{"formula": "ZrPbO4", "sg": "No. 109", "xc": "HSE06", "theoretical smallest direct gap [eV]": 2.419}
{"formula": "TiSe2", "sg": "No. 160", "xc": "MS0", "remark": "doubtful: the gap is so narrow that the bands may be crossed or inverted", "theoretical smallest direct gap [eV]": 1.046, "measured": "TiSe2 (P-3c1): band gap 0.09 eV (film, 3 layers, 10 K, ARPES)"}
{"formula": "SrMgSF2", "sg": "No. 99", "xc": "MN12-SX", "theoretical smallest direct gap [eV]": 4.063}
{"formula": "Cs2NaLiZn2Se4", "sg": "No. 21", "xc": "HSE06", "theoretical smallest direct gap [eV]": 2.677}
{"formula": "InAlPAs", "sg": "No. 156", "xc": "LDA", "theoretical smallest direct gap [eV]": 0.999}
{"formula": "InAl3N4", "sg": "P3m1", "case": "+2% uniaxial strain along [0001]", "xc": "GLLB-SC", "theoretical smallest direct gap [eV]": 2.393}
{"formula": "Na2LiPO4", "sg": "No. 121", "xc": "r2SCAN0+SOC", "theoretical smallest direct gap [eV]": 7.431}
{"formula": "Ba3Hf2ZrO9", "sg": "No. 65", "xc": "SCAN", "theoretical smallest direct gap [eV]": 4.153}
{"formula": "AlSiTe3", "sg": "C2/m", "case": "+0.5% biaxial strain in the (001) plane", "xc": "r2SCAN0", "theoretical smallest direct gap [eV]": 2.645}
{"formula": "Zn3SeTe2", "sg": "No. 119", "xc": "PBEsol", "theoretical smallest direct gap [eV]": 1.021}
{"formula": "Tl2ZnF4", "sg": "No. 139", "case": "on the lattice of K2ZnF4", "xc": "B3PW91", "theoretical smallest direct gap [eV]": 5.029}
{"formula": "kesterite Cu2ZnSnS4", "xc": "GW (G0W0@r2SCAN)", "theoretical smallest direct gap [eV]": 0.853}
{"formula": "CuPt-ordered GaAlAs2", "xc": "HSE06", "theoretical smallest direct gap [eV]": 1.747}
{"formula": "SnTiO3", "sg": "No. 11", "xc": "CAM-B3LYP", "theoretical smallest direct gap [eV]": 6.286}
{"formula": "thortveitite (Sc2Si2O7)", "sg": "No. 12", "case": "+3% biaxial strain in the (100) plane", "xc": "mBEEF", "theoretical smallest direct gap [eV]": 4.711}
{"formula": "NaLi3B2F10", "sg": "C2/m", "case": "+1% biaxial strain in the (001) plane", "xc": "evGW0@r2SCAN", "theoretical smallest direct gap [eV]": 12.65}
{"formula": "chalcopyrite AgAlSe2", "xc": "TASK", "theoretical smallest direct gap [eV]": 2.787, "measured": "band gap 2.7 eV (powder, diffuse reflectance)"}
{"formula": "Na2TlPSe4", "sg": "I-42m", "case": "at 6 GPa", "xc": "HSE06", "theoretical smallest direct gap [eV]": 2.738}
{"formula": "SrMg3SnN4", "sg": "No. 8", "case": "+2.25% biaxial strain in the (001) plane", "xc": "DD-r2SCANH", "theoretical smallest direct gap [eV]": 2.619}
{"formula": "K2BaSnI6", "sg": "R3", "case": "-0.8% uniaxial strain along [11-20]", "xc": "r²SCAN", "theoretical smallest direct gap [eV]": 3.255}
{"formula": "VNbO5", "sg": "P4/nmm", "xc": "evGW0@r2SCAN", "theoretical smallest direct gap [eV]": 3.587}
{"formula": "LiBiOSe", "sg": "No. 129", "case": "-2.25% biaxial strain in the (001) plane, other dimensions held", "xc": "r2SCAN+D3(BJ)", "theoretical smallest direct gap [eV]": 2.114}
{"formula": "AlB2N3", "sg": "No. 156", "case": "+1% biaxial strain in the (11-20) plane", "xc": "evGW0@r2SCAN", "theoretical smallest direct gap [eV]": 6.085}
{"formula": "InGaN2", "sg": "No. 160", "case": "at 16 GPa", "xc": "vdW-DF2", "theoretical smallest direct gap [eV]": 0.638, "measured": "In0.5Ga0.5N (alloy, wurtzite, P63mc): band gap 1.75 eV (film, 295 K, optical absorption)"}
{"formula": "SrSi2-type BaSi2", "case": "-2% biaxial strain in the (111) plane", "xc": "HSE06", "theoretical smallest direct gap [eV]": 0.352, "energy relative to the unstrained cell [meV/atom]": 9.209, "mean in-plane stress, positive in tension [GPa]": -3.031, "measured": "BaSi2 (Pnma): smallest direct gap 1.39 eV (film, 500 nm, 295 K, direct absorption edge from photocurrent spectrum)"}
{"formula": "LaBrClI", "sg": "No. 6", "case": "+3.38% shear strain between [100] and [010]", "xc": "r2SCAN+SOC", "theoretical smallest direct gap [eV]": 2.758}
{"formula": "NaLi2AsBr6", "sg": "No. 148", "xc": "HSE06", "theoretical smallest direct gap [eV]": 3.986}
{"formula": "Rb2YScSe4", "sg": "No. 10", "case": "+2.4% uniaxial strain along [001]", "xc": "evGW@r2SCAN", "theoretical smallest direct gap [eV]": 3.771}
{"formula": "HfSi5C6", "sg": "R3", "xc": "LAK", "theoretical smallest direct gap [eV]": 2.814}
{"formula": "In2AlP2As", "sg": "No. 119", "xc": "HSE06", "theoretical smallest direct gap [eV]": 1.727}
{"formula": "CaO2", "sg": "No. 71", "xc": "HSE06", "theoretical smallest direct gap [eV]": 4.589}
{"formula": "high-temperature hexagonal BaAl2O4", "case": "+0.75% uniaxial strain along [1-100]", "xc": "HSE06", "theoretical smallest direct gap [eV]": 5.739, "energy relative to the unstrained cell [meV/atom]": 0.298, "uniaxial stress, positive in tension [GPa]": 0.853, "measured": "unstrained BaAl2O4 (P63): band gap 5.8 eV (approximate)"}